Simulation summary

formula  symmetry  system  theory  remark  result  experiment
V2MnAg2RaO8  P-3  -  r2SCAN+U  -  calculated E_gap 2.5 eV  -
ThSbSe  P4/nmm  -  r2SCAN+rVV10  -  density 8.98 g/cc; cohesive energy (E_coh) 5.38 eV atom⁻¹; DOS at the Fermi level 0.43 per eV per atom  -
Al4CoNd(012)  Pmma  non-spin-polarized  r²SCAN  -  E_vac − E_F 4.1 eV  -
cubic NbBaO3  -  -  r²SCAN  -  volume per atom 14 Å3/atom  volume 13.18 Å³/atom (diffraction)
Aurivillius-phase SrBi2Ta2O9  Cmc21  -  r²SCAN  -  phonon thermal conductivity κ_ph in the direction where it is highest, from the Boltzmann equation with r2SCAN at 300 K 2.08 W/m·K  -
CuGd3O6  P-1  temperature: 300  Boltzmann equation in r2SCAN+U  without scattering by spins  r2SCAN+U BTE lattice thermal conductivity κ_lat at 300 K, averaged over x, y and z 3.36 W/m·K; smallest eigenvalue of the κ_lat tensor (r2SCAN+U, T = 300 K) 2.92 W/m·K; lattice thermal conductivity anisotropy κ_max/κ_min at 300 K (r2SCAN+U) 1.26  -
Ag2SnTe2S  Cmc21  -  r2SCAN+rVV10  -  conduction-band density of states effective mass 0.08 m0; hole density-of-states effective mass 1.63 m0; closest approach in energy of the next band to the lowest conduction band in the vicinity of the CBM 0.77 eV; effective electron mass m_n* in the direction of lowest mass 0.06 m0; heaviest principal electron mass 0.15 m0; abs(E_c↑ − E_c↓) 0.00 eV  -
PaCF  R-3m  temperature: 300  r²SCAN  -  phonon thermal conductivity κ_ph in the direction where it is highest, from the Boltzmann equation with r2SCAN at 300 K 9.98 W/m·K; κ_L (avg., isotopically pure, 300 K, r2SCAN-BTE) 8.16 W/m·K; four-phonon scattering fraction for heat-carrying modes at 300 K from the Boltzmann transport equation with r2SCAN 4.9 %; MFP below which phonons contribute 50% of κ_lat at 300 K (r²SCAN, BTE) 41.6 nm; BTE-calculated LTC along the a axis at 300 K using r2SCAN 9.98 W/m·K; κ_ph(300 K) parallel to b from the Peierls–Boltzmann equation at the r²SCAN level 9.98 W/m·K  -
Ag3AuTe2  I4132  (211) surface  r²SCAN  perhaps lowered by a distortion  surface energy γ 0.3 J m⁻²  -
InLuO3  R-3  -  HSE06  -  HSE06 BTE lattice thermal conductivity κ_L in the best-conducting direction at 300 K 11.08 W/m·K  -
Rh2Sc3Y2  C2/c  -  r²SCAN  -  total magnetic moment per atom 0.0 Bohr magnetons per atom  -
SmSbTe  P4/nmm  -  r²SCAN  -  heat of formation -1.4 eV atom⁻¹  -